Simulation summary

crystal & symmetry & expt. & functional & average volume per atom [Å3/atom] \\
\hline
C49 TiSi₂ & Cmcm & TiSi2 (Fddd): volume = 14.14 Å³/atom (diffraction) & HISS & 14 \\
AuSnSb & P3m1 & - & r2SCAN+SOC & 25 \\
HfSi₂O₆ & Cm & - & r2SCAN & 10 \\
wurtzite BeS & - & - & mBEEF & 14 \\
Mg₂ZnN₂ & C2/m & - & r2SCAN & 13 \\
ordered Ta₀.₇₅Nb₀.₂₅CoGe & P4̄3m & - & SevenNet-0 (machine-learned potential) & 16 \\
β-SrCN₂ & R3̄m & volume = 17.12 Å³/atom (293 K, diffraction) & r2SCAN & 17 \\
Y₃ZnHgIn & I4/mmm & - & HSE06 & 25 \\